NaBi in P4/mmm, (110) surface, 12.2 Å film; optB88-vdW; workfunction: 3.7 eV
Ta2NbGe3Si3 in C2, (001) surface, 6.7 Å film; PBE; workfunction: 4.1 eV
tantalum disilicide (TaSi2), (0001)-oriented slab, approximately 11 Å thick; PBE; workfunction: 4.2 eV
GaLa3 (111) in Pm-3m, 11.4 Å thick; PBE; workfunction: 3.0 eV
GeSb2Se2Te2 in R3m, nanosheet, 2-layer slab; LDA (remark: doubtful); workfunction: 6.1 eV
ordered In0.75Ga0.25Se, Sn replacing In (Sn_In) (site 3 of 3) in a sheet, with 8.33% tin; PBEsol; workfunction: 4.2 eV
NiAuSb2 (11-20) in P-3m1, 4.2 Å thick; PBE; workfunction: 4.1 eV
nickel monoaluminide (NiAl) in Pmmn, (001) face, 15.3 Å thick; r2SCAN; workfunction: 3.9 eV [lab value: NiAl (CsCl structure (B2), Pm-3m): work function 4.81 eV ((110) face, photoemission low-energy cutoff)]
MoSi2C3 in Imm2, (010) surface, 9.6 Å film; r2SCAN; workfunction: 5.3 eV
CsCl-type ruthenium aluminide (110), 17.0 Å thick; PBEsol; workfunction: 4.8 eV
GaTi2Si, (010)-oriented slab, ≈10-Å-thick layer with the outermost Ga substituted by Ge, indices in the ordered crystal's lattice basis; LDA (remark: doubtful); workfunction: 4.1 eV
Hf2SSeTe2 in Cm, nanosheet, 4-layer slab; PBE+D3(BJ); workfunction: 4.8 eV
Al9Nb2Ta (001) in Immm, 11.5 Å thick; PBEsol; workfunction: 4.4 eV
AuCoSe4 (010) in P21/c, 9.0 Å thick; r2SCAN; workfunction: 5.2 eV
Al2CuMg, (001)-oriented slab, around 11 angstroms thick, outermost aluminum swapped out for indium; r²SCAN+D4; workfunction: 4.3 eV
AlTh2 (101) in I4/mcm, 13.5 Å thick; PBEsol; workfunction: 3.3 eV